| crystal | symmetry | system | method | remark | result | measured |
|---|---|---|---|---|---|---|
| tetragonal Sc-Ru-Ag compound Sc$_{4}$RuAg$_{3}$ | P4/mmm | neutral vacancy on the Sc sublattice (13-fold site), 32 atoms/cell | r²SCAN | - | DOS within ~0.4 eV of E$_{F}$ 0.759 states/eV per atom | - |
| hexagonal HfWRuC (hafnium tungsten ruthenium carbide) | P$\bar{6}$m2 | neutral H interstitial, 32 atoms/cell | r²SCAN | - | DOS within ~0.4 eV of E$_{F}$ 0.472 states/eV per atom | - |
| rhombohedral Ba-Sr-Mg-Pd compound BaSrMgPd | R3m | - | r²SCAN | - | DOS within ~0.4 eV of E$_{F}$ 0.732 states/eV per atom | - |
| trigonal ZrPdAs (zirconium palladium arsenide) | P31m | Hf substituting for Zr, on 1 of 9 sublattice sites | r²SCAN | - | DOS within ~0.4 eV of E$_{F}$ 0.568 states/eV per atom | - |
| orthorhombic Au-Cu compound Au$_{6}$Cu$_{5}$ | Immm | - | HSE06 | - | DOS within ~0.4 eV of E$_{F}$ 0.214 states/eV per atom | - |
| cubic Hf-Zr-Fe compound HfZrFe$_{4}$ | F$\bar{4}$3m | Ru substituting for Fe, on 1 of 16 sublattice sites | GGA-PBEsol | - | DOS within ~0.4 eV of E$_{F}$ 0.950 states/eV per atom; electron spin polarization in an energy window around E$_{F}$ -15.49 %; total spin magnetic moment of the cell 23.27 μB; largest local magnetic moment (spin contribution) 1.807 μB | - |
| cubic W-Ag compound W$_{3}$Ag | Pm$\bar{3}$m | Cr substituting for W, on 1 of 24 sublattice sites | r²SCAN+SOC | - | DOS within ~0.4 eV of E$_{F}$ 0.592 states/eV per atom | - |
| rhombohedral Sc-Zr-Zn compound Sc$_{2}$Zr$_{3}$Zn$_{2}$ | R3m | - | HSE06 | - | DOS within ~0.4 eV of E$_{F}$ 0.466 states/eV per atom | - |
| cubic V-Ru compound V$_{7}$Ru | Im$\bar{3}$m | Nb substituting for vanadium (next to 8 V), on 1 of 28 sublattice sites | r²SCAN | - | DOS within ~0.4 eV of E$_{F}$ 1.242 states/eV per atom | - |
| beta-cobalt | - | - | GGA-PBEsol | - | DOS within ~0.4 eV of E$_{F}$ 1.115 states/eV per atom; electron spin polarization in an energy window around E$_{F}$ -63.32 %; largest local magnetic moment (spin contribution) 1.682 μB | Co (cubic close-packed (fcc), nanocrystalline, Fm-3m): ordered moment = 1.8 μB (film, 21.6 nm, for Co, 300 K, SQUID magnetometry) |
| L12 SnNi$_{3}$ | - | Zn substituting for Sn, on 1 of 8 sublattice sites | SCAN | - | DOS within ~0.4 eV of E$_{F}$ 0.886 states/eV per atom | - |
| rhombohedral Pb$_{2}$TaRuO$_{6}$ (lead tantalum ruthenium oxide) | R$\bar{3}$ | Tl substituting for Pb, on 1 of 6 sublattice sites | r²SCAN+rVV10 | - | DOS within ~0.4 eV of E$_{F}$ 0.267 states/eV per atom; electron spin polarization in an energy window around E$_{F}$ -93.30 %; total spin magnetic moment of the cell 4 μB; largest local magnetic moment (spin contribution) 0.919 μB | - |
| tetragonal Y-Sc-Rh-Pt compound YScRhPt | P4mm | neutral vacancy on the Sc sublattice, 32 atoms/cell | HISS | - | DOS within ~0.4 eV of E$_{F}$ 0.379 states/eV per atom | - |
| monoclinic Pt$_{2}$SSe$_{2}$Te | Cm | P substituting for S (site 1 of 2), on 1 of 6 sublattice sites | r²SCAN | - | DOS within ~0.4 eV of E$_{F}$ 0.206 states/eV per atom | - |
| tetragonal Ru-Cu-Al compound RuCu$_{3}$Al$_{4}$ | P4/mmm | Si substituting for Al, on 1 of 16 sublattice sites | r²SCAN | - | DOS within ~0.4 eV of E$_{F}$ 0.314 states/eV per atom | - |
| ScHfPd6 | P63/mmc | Mn substituting for Sc, 1 in 4 | r²SCAN | - | DOS within ~0.4 eV of E$_{F}$ 0.471 states/eV per atom; electron spin polarization in an energy window around E$_{F}$ 2.00 %; total spin magnetic moment of the cell 4.151 μB; largest local magnetic moment (spin contribution) 4.300 μB | - |
| AgSn4Sb5 | I4/mmm | neutral Ag-on-Sn antisite (site 1 of 2), 50-atom cell | rSCAN | - | DOS within ~0.4 eV of E$_{F}$ 0.462 states/eV per atom | - |
| tetragonal Ag-In-Sn compound Ag$_{14}$InSn | P4/mmm | neutral O interstitial, 32 atoms/cell | LDA | - | DOS within ~0.4 eV of E$_{F}$ 0.273 states/eV per atom | - |
| tetragonal Ni$_{5}$GeSi | P4/mmm | - | HISS | - | DOS within ~0.4 eV of E$_{F}$ 0.167 states/eV per atom | - |
| hexagonal Y$_{2}$PtSi$_{3}$ (yttrium platinum silicide) | P6/mmm | Cu substituting for Pt, on 1 of 4 sublattice sites | HSEsol | - | DOS within ~0.4 eV of E$_{F}$ 0.280 states/eV per atom | - |
| tetragonal Sr-Ag compound SrAg$_{4}$ | I4/mmm | neutral vacancy on the Ag sublattice (5-fold site), 25 atoms/cell | r²SCAN | - | DOS within ~0.4 eV of E$_{F}$ 0.334 states/eV per atom | - |
| orthorhombic W$_{2}$K$_{4}$OCl$_{10}$ | Fmmm | - | HSE06 | doubtful: the cells may differ in a second way, such as a distortion that only some of them made, so their differences needn't come from the stated change | DOS within ~0.4 eV of E$_{F}$ 0.274 states/eV per atom | - |
| Sc2WBiO8 | Cmmm | neutral Sc vacancy, 24-atom cell | optB88-vdW | - | DOS within ~0.4 eV of E$_{F}$ 0.472 states/eV per atom | - |
| RhCuAl2 | Fm-3m | - | r²SCAN+SOC | - | DOS within ~0.4 eV of E$_{F}$ 0.356 states/eV per atom | - |